DFT results

crystal  space group  case  theory  remark  result  experimental value
Sr3Ca3As4P2  P-62m  -  PET-OMAD-S (machine-learned potential)  -  average volume per atom 27 A^3/atom  -
Ba2SiSe5  Cm  -  optB88-vdW  -  reciprocal of the direction-averaged inverse hole effective mass 0.734 m_e  -
B19 MoIr  Pmma  -1% biaxial strain in the (001) plane  HSEsol+SOC  -  density of states within about 0.2 eV of the Fermi energy 0.537 states/eV per atom; average band velocity magnitude at EF 6.280 10⁵ m/s; energy relative to the unstrained structure 7.111 meV per atom; average in-plane stress (σxx + σyy)/2 (tensile > 0) -7.897 GPa  -
ordered ZrTe0.5S0.5  Pmc21, no. 26  -  HSE06  doubtful: the cell and its end members may not have kept one structure  mixing energy relative to ZrTe and ZrS in the Pnma structure 129.8 meV per atom  -
δ-Al3Pd2  -  -  AM05  -  formation energy per atom -0.8 eV atom⁻¹  -
Cd2HgZnTe4  Pmm2  -  HSE06  without LO-TO splitting  ω_max(Γ) 169 1/cm  -
Rh6Hf2C  Fm-3m, no. 225  -  MACE-MPA-0 (machine-learned potential)  without LO-TO splitting  ω_max(Γ) 540 1/cm  -
AgCNS  Pnnm, no. 58  (001) biaxial strain, ε = +0.75%  DD-RSH-CAM  -  calculated Eg 5.0 eV  AgCNS (C2/c): band gap = 3.4 eV (powder, nanostructure, diffuse reflectance)